compound; space group; case; theory; formation enthalpy [eV/atom]; measured
CaV4CoInSi; No. 63; -; DFT (r2SCAN); -0.37; -
ordered TiGe0.25Si1.75; No. 24; -; DFT (r2SCAN); -0.50; -
Co2FeSbO6; No. 146; -; r2SCAN+U; -1.54; -
LaZnO2; P21/c; -; DFT (r2SCAN); -2.60; -
Ca3TeSe2; No. 194; -; DFT (r2SCAN); -2.17; -
Ti5Mn4; C2/m; -; DFT (r2SCAN); -0.08; -
Y2SbO5; P-1; -; r2SCAN+rVV10; -3.06; -
Cu3GeO4; No. 12; -; DFT (r2SCAN); -1.05; -
Ca2TaTe4; No. 55; -; DFT (r2SCAN); -1.09; -
Y2ZnAs2Se; No. 139; -; r2SCAN+rVV10; -1.34; -
WB4; No. 194; -; DFT (r2SCAN); -0.24; -
YNb3C3; No. 162; -; DFT (r2SCAN); -0.57; -
CuSc3O5; No. 12; -; DFT (r2SCAN); -3.20; -
CaCoCrVSe6; C2; -; DFT (r2SCAN); -0.94; -
Nb12Mn3Sn; No. 202; -; DFT (r2SCAN); -0.07; -
Mn24Pd5; No. 5; -; DFT (r2SCAN); -0.10; -
Fe7(BF4)2F18; No. 2; -; r2SCAN+U; -2.70; -
RhZn3As3; No. 148; -; r2SCAN+rVV10; -0.08; -
AgCu2AsO4; No. 112; -; r2SCAN+rVV10; -0.76; -
MgSc2TaS6; P-1; no spin; r2SCAN+rVV10; -1.77; -
CuMgMo2N3; Pm; -; DFT (r2SCAN); -0.71; -
Y4Co19Ir; No. 187; -; DFT (r2SCAN); -0.10; -
Ag4NiTe4; No. 14; -; r2SCAN+rVV10; -0.09; -
AgHgSiF7; No. 24; -; DFT (r2SCAN); -2.38; -
Ca3LaMnBi5; No. 129; -; DFT (r2SCAN); -0.71; -
ZrO(CO3); No. 14; -; DFT (r2SCAN); -2.50; -
SrRu2O4; No. 65; -; DFT (r2SCAN); -1.64; -
SrGaSn5; No. 36; -; DFT (r2SCAN); -0.27; -
Au2HfS3; No. 166; -; r2SCAN+rVV10; -0.64; -
AgPtSe2; No. 12; -; r2SCAN+rVV10; -0.31; -
NbO2; No. 61; -; DFT (r2SCAN); -2.74; NbO2 (I41/a): formation enthalpy -796 kJ/mol (298 K, thermochemical tables)
CsBaAs; No. 216; -; DFT (r2SCAN); -0.82; -